rhombohedral InBAsBi [R3m], on the lattice of InBAsSb by DFT-PBE (remark: doubtful) => electronic DOS in a window of about ±0.2 eV centered on the Fermi energy 0.066 states/eV per atom
ZrTi2PdSi4 [Pm], +1% biaxial strain in the (010) plane by DFT-PBEsol => largest Pd–ligand distance in the first coordination shell 2.821 Å, ε_zz (z normal to the (010) plane) -0.933 %
tetragonal PbZrO3 [P4mm], +2% biaxial strain in the (001) plane by PET-MAD-S 1.6 (machine-learned potential) => volume 14.9 Å³/atom; vs expt.: unstrained PbZrO3 (Pbam): volume = 14.27 Å³/atom (100 K, diffraction)
cubic SrZrPt4 [F-43m], +0.75% biaxial strain in the (110) plane by DFT-PBEsol => electronic DOS in a window of about ±0.2 eV centered on the Fermi energy 0.491 states/eV per atom, strain-induced change in total energy 1.324 meV/atom, half-trace of the in-plane stress tensor (compression negative) 1.451 GPa
tetragonal Mn2Rh3Au3 [P-4m2] by DFT-PBEsol => electronic DOS in a window of about ±0.2 eV centered on the Fermi energy 1.012 states/eV per atom, spin polarization around the Fermi energy 34.60 %, maximum local spin moment 3.792 Bohr magnetons
trigonal Hg2ZnSTe2 [P3m1], on the lattice of Cd2ZnSTe2 by DFT-PBEsol => computed VBM–CBM gap 0.00 eV
trigonal GaAlNAs [P3m1], -1.2% uniaxial strain along [11-20] by RPBE => computed VBM–CBM gap 0.00 eV
trigonal ordered MoSe1.5Te0.5 [P3m1], +2.4% uniaxial strain along [11-20], other dimensions held by PBE+D3(BJ) => computed VBM–CBM gap 0.56 eV; vs expt.: MoSe1.5Te0.5 (alloy, P63/mmc): optical gap = 1.42 eV (1 layer, photoluminescence peak)